First-principles data

formula & space group & system & functional & calculated band gap [eV] & observed \\
\hline
GaP & P63mc & - & DFT-HSE06 & 2.23 & GaP (phase not stated): band gap = 2.32 eV (77 K) \\
PaRuSiP7 & P-3 & - & DFT-HSE06 & 0.92 & - \\
Tc2MoGe & No. 131 & - & DFT-r2SCAN & 0.00 & - \\
Bi3Ni2Zr2K & No. 156 & - & DFT-r2SCAN & 0.08 & - \\
orthorhombic-II zirconium(IV) oxide & - & - & DFT-r2SCAN & 3.45 & ZrO2 (P21/c): band gap = 5.5 eV \\
KYTe2 & R-3m & - & DFT-HSE06 & 1.98 & - \\
ClO3F & R3m & - & DFT-HSE06 & 6.72 & - \\
Ga3AsP3H3 & Cmc21 & no spin & HSEsol & 1.65 & - \\
CuNOF4 & No. 9 & - & HSEsol & 4.07 & - \\
BaRe2O8 & Fddd & - & G0W0 with spin-orbit coupling & 6.93 & - \\
BaB6O10 & P21 & - & DFT-HSE06 & 8.54 & - \\
ScAu3O6 & No. 12 & - & DFT-r2SCAN & 1.15 & - \\
KLaTe2 & R-3m & - & DFT-HSE06 & 2.20 & - \\
HgSiN2 & I-42d & - & DD-RSH-CAM with spin-orbit coupling & 1.88 & - \\
Cs4GaAlBi4 & Pnma & - & DD-r²SCANH with spin-orbit coupling & 1.47 & - \\
Ba4Si4O11 & No. 4 & - & DFT-r2SCAN & 0.41 & - \\
ZnAu3Ba2 & No. 69 & - & DFT-r2SCAN & 0.00 & - \\
Zr3MnRb2O2F12 & No. 44 & - & r²SCAN+U+rVV10 & 4.06 & - \\
Ta3Ti3N7 & No. 146 & - & DFT-r2SCAN & 0.00 & - \\
CaCdC2N4 & No. 166 & - & DFT-HSE06 & 4.15 & - \\
Ba3ScSbTeS3 & P-3 & - & DFT-HSE06 & 1.09 & - \\
silver diphosphide & No. 14 & - & DFT-HSE06 & 1.20 & - \\
V2SiO4 & Pmma & - & r²SCAN+U & 0.28 & - \\
K4TaNb3O8F8 & P2/c & - & r²SCANh & 3.82 & - \\
2H-tungsten(IV) selenide & No. 194 & - & DFT-HSE06 & 1.61 & band gap = 1.2 eV (n-type) \\
stibiotantalite (TaSbO4) & - & - & DFT-r2SCAN & 3.44 & band gap = 3.7 eV (powder, diffuse reflectance) \\
AlSbSe & No. 6 & - & DD-r²SCANH with spin-orbit coupling & 1.60 & - \\
Ge4Te3S & No. 166 & - & r²SCAN+rVV10 & 0.28 & - \\
HgMg3Se4 & No. 215 & - & DFT-HSE06 & 2.33 & - \\
BaLi2SiTe4 & No. 121 & - & DFT-HSE06 & 1.36 & - \\
Si5As2 & Cmcm & - & DFT-HSE06 & 0.90 & - \\
strontium metaborate & No. 56 & - & r²SCAN0 & 8.43 & - \\